Simulation summary

Within PBE0@PBE, orthorhombic TlAsI4 (Cmmm) (on the lattice of TlSbI4) is found to have a computed E_g of 1.72 eV. Within HSE06@PBE, α-CdSO4 (Pmn21) (+2% biaxial strain in the (100) plane) is found to have a computed E_g of 4.88 eV. rhombohedral MgZnO2 (R3m) (+1.2% biaxial strain in the (0001) plane) was studied in PBEsol, where its computed E_g equals 1.58 eV. Experimentally, MgZnO2 (alloy, P63mc) has a band gap of 4.5 eV (film). Within HSE06@PBE, alpha-AlAsO4 (on the lattice of GaAsO4) is found to have a computed E_g of 5.90 eV. Within PBE0@PBE, Ge4SSe2Te (Pm) (Pm order with 44% unlike pairs) is found to have a computed E_g of 1.55 eV. monoclinic InGa5P3As3 (Pm) was studied in GW (G0W0@PBE), where its computed E_g equals 1.40 eV. trigonal Se (P3221) (+1.6% biaxial strain in the (0001) plane, other dimensions held) was studied in HSE06@PBE, where its computed E_g equals 1.10 eV. Experimentally, unstrained Se (P3121) has a band gap of 1.85 eV. rhombohedral PbZnSSe (R3m) was studied in HSE06@PBE, where its computed E_g equals 1.40 eV. Within TPSS, trigonal Ti2HfCN2 (P3m1) (+2.4% biaxial strain in the (0001) plane) is found to have a computed E_g of 0.00 eV. Within HSE06@PBE, orthorhombic MgSiN2 (Pna21) (+1.6% biaxial strain in the (001) plane) is found to have a computed E_g of 5.08 eV. In the lab, unstrained MgSiN2 (Pna21) shows a band gap of 5.6 eV (X-ray emission and absorption). trigonal NbWSSe3 (P3m1) (-1% biaxial strain in the (0001) plane) was studied in r2SCAN+rVV10, where its computed E_g equals 0.00 eV. trigonal Cd2STe (P3m1) (+1.5% biaxial strain in the (0001) plane) was studied in B3LYP, where its computed E_g equals 1.31 eV. trigonal YbMg2Bi2 (P-3m1) (-1.2% biaxial strain in the (0001) plane) was studied in PBE (remark: 4f levels left out), where its computed E_g equals 0.45 eV. Measurements on unstrained YbMg2Bi2 (P-3m1) find a band gap of 0.3 eV (powder, thermal gap from Arrhenius fit of intrinsic resistivity). rhombohedral HgZnSSe (R3m) (-2.4% uniaxial strain along [0001]) was studied in PBEsol, where its computed E_g equals 0.00 eV. Mg3ZnO4 (Pm-3m) (+1.2% uniaxial strain along [111]) was studied in LDA+U, where its computed E_g equals 2.76 eV. Bi3InS3Se3 (R3m) (+2% biaxial strain in the (001) plane, other dimensions held) was studied in r2SCAN+D4, where its computed E_g equals 0.69 eV. tetragonal SMoO6 (P4/mmm) (at 5 GPa) was studied in PBE+U, where its computed E_g equals 0.00 eV. Within HSE06@PBE, tetragonal Mg2CdZnO4 (P4/mmm) (+1% uniaxial strain along [110]) is found to have a computed E_g of 1.57 eV. Within vdW-DF-cx, monoclinic PtNi2GeSi2 (Pm) (on the lattice of CoNi2GeSi2) is found to have a computed E_g of 0.00 eV. B1 RbI was studied in GW (G0W0@LDA), where its computed E_g equals 5.87 eV. As measured, RbI (Fm-3m) has a band gap of 6.1 eV (rocksalt). BeY3PS4 (P-43m) (-3% biaxial strain in the (001) plane) was studied in r²SCAN, where its computed E_g equals 1.69 eV. monoclinic ZrSi3O8 (C2) (+1.5% shear strain between [010] and [100]) was studied in HSE06@PBE, where its computed E_g equals 6.93 eV. Within PBE, hexagonal SnO2 (P63/mmc) is found to have a computed E_g of 1.67 eV. When SnO2 (P42/mnm) is measured, the optical gap is 3.63 eV (powder, diffuse reflectance). Janus SnSSe (P3m1) was studied in PBE, where its computed E_g equals 0.75 eV. Experiment gives SnSSe (alloy, P-3m1) a band gap of 1.59 eV (nanostructure, diffuse reflectance). In2GaPAs2 (Cm) (+1% uniaxial strain along [001], other dimensions held) was studied in SCAN, where its computed E_g equals 0.36 eV. Within HSE06, a 2D slab of ZrSn3S8 (+2.4% biaxial strain in its plane) is found to have a computed E_g of 1.70 eV. monoclinic TiPtPd2Si4 (Pm) (+6.75% shear strain between [010] and [001]) was studied in r²SCAN (remark: doubtful: it relaxed to a cell whose proportions differ from the given one's by over 8%), where its computed E_g equals 0.00 eV. Within PBE, CdZnSeTe (P3m1) (+1.5% biaxial strain in the (11-20) plane) is found to have a computed E_g of 0.50 eV. orthorhombic CdSn2O5 (Cmcm) was studied in PBE0@PBE, where its computed E_g equals 2.46 eV. trigonal In4Ga4SSe7 (P3m1) was studied in HSE06@PBE, where its computed E_g equals 1.19 eV. quartz-type BPO4 (+3% biaxial strain in the (0001) plane, other dimensions held) was studied in HSE06@PBE, where its computed E_g equals 8.93 eV. orthorhombic BaSrZr2O6 (Amm2) was studied in optB88-vdW, where its computed E_g equals 3.26 eV.